DFT results

Ag7Ga (space group P4/mmm, no. 123); r2SCAN; bulk elastic modulus: 102 GPa
GdBiSe3 (space group R3m, no. 160); r2SCAN+rVV10; cell volume per atom: 29 A^3/atom
SrBi2O4 (space group C2/m, no. 12), (100) surface plane; r2SCAN+rVV10; electron affinity E_ea calculated with a semilocal XC functional: 1.74 eV; ionisation energy I at the semilocal level: 4.82 eV
LiNbO3-type zinc metatitanate; HSEsol; cell volume per atom: 10 A^3/atom
Mg3Ir4Sn (space group I4/mmm, no. 139); r2SCAN; ρ: 13.16 g/cm^3; E_hull (compound itself excluded from the hull): 13 meV atom⁻¹; cohesive energy per atom: 5.01 eV atom⁻¹; total DOS at the Fermi energy: 0.25 per eV per atom
disilicon dinitride oxide (Si2ON2) (space group Cmc21, no. 36), anion: N; r2SCAN; hydrolysis energy (forming NH3): -0.98 eV per H₂O
LaFeTeO6 (space group P-31c, no. 163); r2SCAN+U; bulk elastic modulus: 140 GPa
RbAg3Te2 (space group C2/m, no. 12); r2SCAN+rVV10; ρ: 6.53 g/cm^3; E_hull (compound itself excluded from the hull): -18 meV atom⁻¹; cohesive energy per atom: 2.99 eV atom⁻¹
BaS4O13 (space group C2/c, no. 15); an optimally tuned hybrid (PBE-based); SR exact-exchange weight from optimal tuning: 38.5 %; spread of the Wannier function used for tuning: 1.80 Å²
ScHf5N6 (space group C2/m); RPBE; H adsorption energy (RPBE): -0.43 eV
Mg2Zr (space group I4/mmm, no. 139); r2SCAN; E_form: 0.0 eV atom⁻¹
BaErAgS3 (space group C2/m, no. 12); DD-RSH-CAM (remark: 4f levels left out); theoretical VBM–CBM gap: 2.4 eV
thallium magnesium fluoride (TlMgF3) (space group Pm-3m, no. 221); r2SCAN+rVV10; rigidity modulus: 45 GPa; Young's modulus: 114 GPa
spiroffite-type Co2Te3O8; r2SCAN+rVV10; bulk elastic modulus: 60 GPa [observed: bulk modulus 40 GPa (powder, synchrotron X-ray diffraction in neon)]
DyCoCd (space group Cmcm); r2SCAN; cell volume per atom: 21 A^3/atom
CsGd2Ag3Te5 (space group Cmcm); r2SCAN; net magnetization: 0.0 μB/atom
TlPrTe2 (space group R-3m, no. 166); r2SCAN+rVV10; rigidity modulus: 20 GPa; Young's modulus: 50 GPa
Nd2MgIr2 (space group Immm, no. 71); r2SCAN; bulk elastic modulus: 94 GPa
ZnMnTi2O6 (space group R3, no. 146), ion: Cu, by: interstitial, directions: 1; a search for hops corrected in HSE06 (with a learned potential, which alone relaxed some or all structures); E_m (Cu_i, lowest-barrier path, HSE06): 0.402 eV
Ag2CdSnTe4 (space group I-4, no. 82), elements: metals; r2SCAN+rVV10; energy cost of the most favourable interchange of two atoms of different species: 0.17 eV
Li18Ta17TcO36 (space group P3m1, no. 156); r2SCAN; bulk elastic modulus: 171 GPa
Hf5Ru3 (space group P4/mmm, no. 123), (110) surface plane; r2SCAN; E_vac − E_F: 4.2 eV
Bi2SnSe4 (space group R-3m, no. 166); r2SCAN+rVV10; energy of exfoliation: 18.8 meV/Å²; exfoliation energy per unit area without the van der Waals term: 3.99 meV/Å²
Mg2ZnO3 (space group P-3m1, no. 164); r2SCAN+rVV10; cell volume per atom: 9 A^3/atom
full-Heusler Ni2NbGa, (110) surface plane; the study of adsorption in HSE06 (starting from r2SCAN's structures); E_ads(O) from HSE06: -1.91 eV; E_ads(N) from HSE06: -2.05 eV; E_ads(N) − E_ads(O) (HSE06): -0.142 eV
Cu2HgIn2S5 (space group Cm, no. 8), (001) surface plane; r2SCAN; surface formation energy: 0.5 J m-2
Rh2AlGe2 (space group P-3m1, no. 164); r2SCAN; product of bulk resistivity and electron mean free path: 18.6 10⁻¹⁶ Ω m²; resistivity × electron MFP, best axis: 16.3 10⁻¹⁶ Ω m²; highest ρλ among the transport axes: 25.9 10⁻¹⁶ Ω m²; signed spin polarisation of the current (majority +, minority −): 0.00 %
LiCuO2 (space group C2/m); r2SCAN; bulk elastic modulus: 92 GPa
Ca2AgGaTe4 (space group I-42m, no. 121); r2SCAN+rVV10; net magnetization: 0.0 μB/atom
La3Te4 (space group I-43d), (100) surface; PBEsol; surface formation energy: 0.6 J m-2
TiW2O8 (space group C2/c, no. 15); r2SCAN; separation between the STH level and the top of the valence band: 1.22 eV; self-trapping energy E_ST of a hole: 0.40 eV
CaPtCu (space group Pnma, no. 62); r2SCAN+rVV10; net magnetization: 0.0 μB/atom